Lattice constant c: theory against experiment

La2BiO2 (I4/mmm). Calculations give 14.06 Å with PBEsol, 14.23 Å with r2SCAN and 14.3 Å with PBE. Measurements give 13.99 Å (powder).

CsAuO (I4/mmm). Calculations give 6.237 Å with HSE06, 6.21 Å with r2SCAN and 6.148 Å with PBEsol. Measurements give 6.17 Å (diffraction).

rhombohedral LaCuO3. Calculations give 13.17 Å with r2SCAN and 13.04 Å with PBEsol. In the lab it is 13.217 Å (trigonal) and 13.217 Å (diffraction).

β-BaZn2As2 (I4/mmm). Calculations give 13.32 Å with PBEsol, 13.65 Å with PBE and 13.64 Å with r2SCAN. In the lab it is 13.578 Å (powder, XRD).

Tl4PbTe3 (I4/mcm). Calculations give 13.45 Å with rVV10, 13.35 Å with HSE06, 13.48 Å with PBE, 13.19 Å with vdW-DF3-opt2, 13.36 Å with optB88-vdW, 13.32 Å with r2SCAN, 13.41 Å with r²SCAN-L and 12.85 Å with LDA. In the lab it is 13.06 Å (tetragonal) and 13.056 Å (tetragonal, X-ray diffraction).

Tl2HgSiSe4 (I-42m). Calculations give 6.791 Å with r2SCAN and 6.786 Å with HSE06. Measurements give 6.688 Å.

hexagonal Rb3As. Calculations give 10.89 Å with PBE. Measurements give 10.73 Å (powder, X-ray diffraction).

Yb7Au3 (P63mc). Calculations give 6.39 Å with r2SCAN. In the lab it is 6.514 Å (diffraction).

K2NiF4-type Rb2MgF4 (I4/mmm). Calculations give 13.73 Å with PBEsol, 13.78 Å with r2SCAN and 13.9 Å with HSE06. Measurements give 13.79 Å (K2NiF4 type).

Ba3NiTa2O9 (P-3m1). Calculations give 7.081 Å with HSE06, 7.08 Å with PBE0, 7.034 Å with PBEsol, 6.965 Å with LDA, 7.134 Å with PBE, 7.015 Å with HSEsol, 7.062 Å with r²SCAN+D3 and 7.083 Å with r2SCAN. Measurements give 7.075 Å (1:2 ordered hexagonal perovskite).

PbBi2Se4 (R-3m). Calculations give 39.59 Å with rev-vdW-DF2. Measurements give 39.2 Å (electron diffraction).

T′-phase Pr2CuO4. Calculations give 11.92 Å with PBE. Experiment gives 12.17 Å (tetragonal) and 12.236 Å (293 K, neutron powder diffraction).

BiCuOS (P4/nmm). Calculations give 8.418 Å with LDA and 8.482 Å with PBEsol. In the lab it is 8.546 Å (powder XRD).

Lu8Te (P-62m). Calculations give 3.69 Å with r2SCAN. Measurements give 3.687 Å (diffraction).

KCu4As2 (R-3m). Calculations give 26.14 Å with PBE. Experiment gives 25.956 Å (CaCu4P2 type).

RbVCl3 (P63/mmc). Calculations give 6.241 Å with PBE. In the lab it is 5.985 Å (diffraction).